Computed values

rutile-type F₂Fe
functional: BLYP
remark: in its own antiferromagnetic order
net spin moment: 0.00 μB/atom
expt.: F2Fe (amorphous): saturation moment per atom 1.3 μB (film, approximate; saturated at high field, below 21 K, magnetization)

helvine (Be₃Mn₄O₁₂SSi₃)
functional: r²SCANh
remark: in its own antiferromagnetic order
net spin moment: 0.00 μB/atom

C15 Mo₂Zr (space group Fd3̄m)
functional: vdW-DF3-opt2
net spin moment: 0.00 μB/atom

monoclinic MoO₂
functional: r²SCAN+D3
net spin moment: 0.00 μB/atom

Ge₃Nb₅ (space group I4/mcm)
functional: revTPSS
net spin moment: 0.00 μB/atom

gupeiite (Fe₃Si)
functional: MS2
remark: in its own antiferromagnetic order
net spin moment: 0.00 μB/atom
expt.: saturation moment per atom 1.27 μB (D0_3, 6.5 K, bulk, prepared at 800 C)

Ni₅Pr (space group P6/mmm)
functional: revPBE
remark: 4f moments left out
net spin moment: 0.26 μB/atom

CeNaP₂Se₆ (space group P2₁/c)
functional: r²SCAN0
net spin moment: 0.10 μB/atom

As₂Na₂OTi₂ (space group I4/mmm)
functional: DFT-HSE06
remark: in its own antiferromagnetic order
net spin moment: 0.00 μB/atom

orthorhombic CuLiO₄V
functional: B3LYP
remark: in its own antiferromagnetic order
net spin moment: 0.00 μB/atom
expt.: saturation moment per atom 0.1643 μB (single crystal, in a saturating field, along c, 1.3 K, pulsed-field magnetisation)

cubic Laves phase Co₂Nb
functional: MS2
remark: in its own antiferromagnetic order
net spin moment: 0.00 μB/atom

Ga₄Mn (space group Im3̄m)
functional: r²SCAN+D4
remark: in its own antiferromagnetic order
net spin moment: 0.00 μB/atom

GeMnP₂ chalcopyrite
functional: AM05
remark: in its own antiferromagnetic order
net spin moment: 0.00 μB/atom

Mn₃Sn (space group P6₃/mmc)
functional: vdW-DF-cx
remark: in its own antiferromagnetic order
net spin moment: 0.00 μB/atom

half-Heusler CoSbTi
functional: PBE+D3
net spin moment: 0.00 μB/atom

Rh₃Th₇ (space group P6₃mc)
functional: MS2
net spin moment: 0.00 μB/atom

KYbSiS4 (space group P21)
functional: rev-vdW-DF2
net spin moment: 0.14 μB/atom

LiCrGe2O6 (space group P21/c)
functional: r²SCAN+U
net spin moment: 0.30 μB/atom

RhTi (space group P4/mmm)
functional: r²SCAN+rVV10
remark: in its own antiferromagnetic order
net spin moment: 0.00 μB/atom

ScOs2 (space group P63/mmc)
functional: r²SCAN+rVV10
net spin moment: 0.00 μB/atom

L21 Co₂GaTi
functional: DFT-r2SCAN
remark: in its own antiferromagnetic order
net spin moment: 0.00 μB/atom
expt.: saturation moment per atom 0.1875 μB

1T-Se₂V
functional: DFT-PBEsol
remark: in its own antiferromagnetic order
net spin moment: 0.00 μB/atom

CdCl2-type CoCl2 (space group R-3m)
functional: AM05
remark: it relaxed far from the starting structure
net spin moment: 1.00 μB/atom

L21 GaMnRu₂
functional: revPBE+D3
remark: in its own antiferromagnetic order
net spin moment: 0.00 μB/atom

InNi₂Ti (space group Fm3̄m)
functional: PBE0
net spin moment: 0.26 μB/atom

GaHfPd₂ (space group Fm3̄m)
functional: MS2
net spin moment: 0.00 μB/atom

Cl₃Cr (space group C2/m)
functional: PBE0
net spin moment: 0.75 μB/atom
expt.: Cl3Cr (rhombohedral low-temperature phase, R-3): saturation moment per atom 0.75 μB (in a saturating field, 2 K, magnetization)

CoF2 (space group P42/mnm)
functional: revTPSS
remark: in its own antiferromagnetic order
net spin moment: 0.00 μB/atom

Cl₄Cs₂Cu (space group Pnma)
functional: HSEsol
net spin moment: 0.14 μB/atom
expt.: Cl4Cs2Cu (I4/mmm): saturation moment per atom 0.1457 μB (along c, 2 K, magnetometry)

CoPt3 (space group Pm-3m)
functional: r²SCAN+rVV10
net spin moment: 0.77 μB/atom
expt.: saturation moment per atom 0.61 μB

Eu (space group Im3̄m)
functional: B3LYP
remark: in its own antiferromagnetic order
net spin moment: 0.00 μB/atom

Heusler Fe₂MnSi
functional: LAK
net spin moment: 2.29 μB/atom
expt.: saturation moment per atom 0.625 μB (isothermal magnetization at 100 K)